DFT results

Calculations on CaPdAl (#129) with WC yield a density of states within about 0.2 eV of the Fermi energy of 0.570 states/eV per atom.
With PBEsol, we obtain for Ca3AuSn2 (#123) a density of states within about 0.2 eV of the Fermi energy of 0.468 states/eV per atom, an isotropically averaged Drude plasma energy of 5.508 eV, a Drude ħω_p (ab-plane component) of 6.279 eV, an intraband plasma frequency ω_p (E ∥ c) of 3.487 eV, a product of resistivity and electron mean free path, averaged over directions of 14.30 10⁻¹⁶ Ω m² and a basal-plane ρλ of 11.36 10⁻¹⁶ Ω m².
Calculations on Li3Ag2HgAt6 (#157) with r²SCAN yield a theoretical density of 5.933 g cm⁻³, a mean nearest-neighbour distance of 2.931 angstrom, a lattice parameter a of 8.442 angstrom, a length of lattice vector c of 7.697 angstrom and an average nearest-neighbor distance at the 4-coordinate Hg site of 3.201 angstrom.
Calculations on SrMgTi2N4 (#99) with PBEsol (remark: doubtful) yield a ⟨ε_∞⟩ of 10.27 and a zero-frequency electronic refractive index (directional average) of 3.204.
With WC, we obtain for RbKZn2P2 (#164) a hole eff. mass (directional harmonic avg.) of 0.183 m₀.
With LDA, we obtain for HfZr3Pt2 (#99) an E_f of -0.8 eV atom⁻¹.
Calculations on AuNiSn (#129) with r²SCAN yield a volume per atom of 17 Å3/atom.
Calculations on In5P3Sb2 (#44) with PBEsol yield an E_f of -0.1 eV atom⁻¹.
Calculations on Mg2Cd2Se3S (#44) with HSE06 yield a Γ-point frequency of the computational cell's topmost phonon branch of 240.2 cm-1 and an enthalpy of mixing ΔH_mix from the I41/amd end members MgCdS2 and MgCdSe2 of 9.095 meV/atom.
Calculations on Nb3Fe3Ni3In2Ga (#44) with PBEsol yield a density of states within about 0.4 eV of the Fermi energy of 0.729 states/eV per atom, a spin polarisation near the Fermi level of -5.54 %, a Γ-point frequency of the computational cell's topmost phonon branch of 242.7 cm-1, a maximum local spin moment of 1.296 μB and an enthalpy of mixing ΔH_mix from the F-43m end members NbFeNiGa and NbFeNiIn of 3.559 meV/atom.
With WC, we obtain for SrCa3Ag6In2 (#160) a density of states within about 0.4 eV of the Fermi energy of 0.499 states/eV per atom.
Measurements on Ag2CO3 (P21/m) find a volume of 12.57 Å³/atom (diffraction). With r²SCAN, we obtain for Ag2CO3 (P21/m) a volume per atom of 13 Å3/atom.
Calculations on Cs2KIrH6 (Fm-3m) with vdW-DF2 yield an E_f of -0.6 eV atom⁻¹.
Calculations on CsRb3Pb4I12 (#6) with PBEsol yield a Cs–neighbour distance averaged over the 9 closest atoms of 3.927 angstrom and a Rb–neighbour distance averaged over the 9 closest atoms of 3.852 angstrom.
With r²SCAN, we obtain for Hf2VSi2Ge (#65) a theoretical density of 9.152 g cm⁻³, a mean nearest-neighbour distance of 2.597 angstrom, a lattice parameter a of 3.758 angstrom, a b of 4.647 angstrom, a length of lattice vector c of 11.15 angstrom and an average nearest-neighbor distance at the 12-coordinate Hf site of 2.922 angstrom.
Calculations on NOClF4 (#108) (under an applied pressure of 3 GPa) with r²SCAN+D3(BJ) yield a volume per atom of 13 Å3/atom.
With r²SCAN, we obtain for Ca2PdN2 (#139) a ρλ along the c-axis of 11.94 10⁻¹⁶ Ω m².
With r²SCAN, we obtain for Ge5SSeTe3 (#8) ((001)-plane biaxial strain: -2%) a theoretical energy band gap of 0.5 eV.
Calculations on MgTaRu2 (#123) with r²SCAN yield a theoretical energy band gap of 0.0 eV.
Calculations on BaK2HfSe3S (#1) with r²SCAN yield a bulk elastic modulus of 23 GPa.
With r²SCAN, we obtain for NaAlSe2 (#164) a hole eff. mass (directional harmonic avg.) of 0.558 m₀.
Calculations on Rb2AuCuSe2 (C2/m) (+2% uniaxial strain along [100]) with HSE06 yield a theoretical direct gap E_g,dir of 2.369 eV.
Calculations on Ba2Ca2AgAu3Bi4 (#8) with r²SCAN yield a density of states within about 0.4 eV of the Fermi energy of 0.104 states/eV per atom.
Calculations on CdBe2Zn2Se5 (#160) with HSE06 yield a volume per atom of 22 Å3/atom.
Calculations on Cd2HgZnSe4 (#8) ((001)-plane biaxial strain: +1.6%) with Stillinger-Weber (force field) yield an E_strain of 4.017 meV/atom and an average in-plane stress (tensile positive) of 1.504 GPa.
With HSE03, we obtain for zirconium carbosulfide MAX phase ((10-10)-plane biaxial strain: -3%) a density of states within about 0.2 eV of the Fermi energy of 0.159 states/eV per atom.
With HISS, we obtain for VCo3Al2 (#123) (+2.4% [001] uniaxial strain, lateral dimensions fixed) a magnetic moment per atom of 0.6 μB per atom.
With HSE06, we obtain for Al3Au2Zn (#123) a theoretical energy band gap of 0.0 eV.
Calculations on Na2LiRhCl6 (#146) (+1.6% axial strain in the [0001] direction) with PBEsol yield a volume per atom of 24 Å3/atom.
With evGW0@r²SCAN, we obtain for Sn2GeSi (#160) ((0001)-plane biaxial strain: -1.5%) a theoretical energy band gap of 0.7 eV.
With evGW@r²SCAN, we obtain for WMo3Te8 (#44) a theoretical direct gap E_g,dir of 1.381 eV.
Calculations on LaRu2Si2N (#139) (-3% axial strain in the [110] direction) with PBEsol yield a volume per atom of 16 Å3/atom.